First-principles data

- Sc₄InN₅ (100) surface (space group C2/m, #12), film thickness 4.6 Å: PBEsol E_vac − E_F 3.7 eV
- Th₂Al₅Pt (space group Amm2, #38): PBEsol V/N 20 Å³/atom
- cubic Laves phase HfFe₂, neutral Hf antisite on the Fe site, 24-atom simulation cell: PBE average outward relaxation of the first-neighbor shell around the defect 0.067 Å, maximum atomic displacement in the host lattice 0.085 Å
- AlBP₂, Si at the Al position in a sheet, site fraction 1/8: PBE ionization potential 3.7 eV
- Ga3AlN4 (space group Cm), neutral H interstitial, 32-atom cell, from the pure elements: r2SCAN+D3(BJ) (remark: doubtful: it includes the strain energy of another functional's geometry) ΔE_f 3.3 eV
- VPtS4 (space group P-3m1): r2SCAN+rVV10 DOS within ~0.4 eV of E_F 0.394 states/eV per atom, spin polarization near the Fermi level 78.32 %, max. atomic spin moment m_s 1.299 μB
- Ir2NbVO8 (space group Pmmm), F substituting for O (next to 1 Ir and 2 Nb), 1 in 16: PBEsol substitution energy E_sub 0.3 eV
- HfTi6N7 (space group P-1), neutral Ti vacancy (site 2 of 3), 28-atom cell, from the pure elements: PBE ΔE_f 3.1 eV
- CsKBr₂ (space group R-3m, #166): WC effective mass of electrons 0.38 m₀
- PtAu (space group P-6m2, #187): r2SCAN+rVV10 V/N 16 Å³/atom
- zinc blende YN, neutral N interstitial, 32-atom simulation cell: PBE total magnetic moment per cell 1 μB, max. atomic spin moment m_s 0.230 μB
- CoNiSi2 (space group P4/mmm), (110) surface, 5.9 Å film: PBEsol surface energy 1.0 J m-2
- Y₂ScInF₁₂ (space group I-42m, #121): LDA effective mass of electrons 0.94 m₀
- LaSO (110) surface (space group Cmce, #64), film thickness 13.4 Å: rSCAN (remark: doubtful: it includes the strain energy of another functional's geometry) surface energy 1.0 J m-2
- CrSi (001) surface (space group P2₁3, #198), film thickness 11.4 Å: r²SCAN (remark: doubtful) DOS within ~0.2 eV of E_F 0.886 states/eV per atom
- SrLaGe4 (space group P6/mmm): LDA V/N 23 Å³/atom
- HfZrN₂ (space group P-6m2, #187): PET-OMAD-S (machine-learned potential) formation energy per atom -1.9 eV atom⁻¹
- ZnGeN2 (space group P21/c), (010) surface, 15.9 Å film: r²SCAN (remark: doubtful: it includes the strain energy of another functional's geometry) surface energy 1.5 J m-2
- Ru8Ge2BP (space group I4mm): optB86b-vdW formation energy per atom 0.1 eV atom⁻¹
- Ga2Al3 (space group C2/m): r²SCAN (remark: doubtful) DOS within ~0.4 eV of E_F 0.345 states/eV per atom
- TiTaSi₄ (110) surface (space group F222, #22), film thickness 4.1 Å: r2SCAN+rVV10 E_vac − E_F 3.9 eV
- In₂CS (11-20) surface (space group R3m, #160), film thickness 9.6 Å: PBE theoretical band-gap energy 0.3 eV
- AsP (space group C2, #5), nanosheet, layer count 3: HSEsol theoretical band-gap energy 0.5 eV; vs experiment: bulk P0.5As0.5 (alloy, Cmce): band gap = 0.26 eV (absorption edge from polarised infrared reflection)
- 2H-SnS2 (space group P-3m1), sheet, 2 layers: rVV10 ionization potential 6.9 eV; vs experiment: SnS2 (P-3m1): ionisation energy = 6.44 eV (single crystal, 300 K, slight surface contamination, possible band bending, XPS)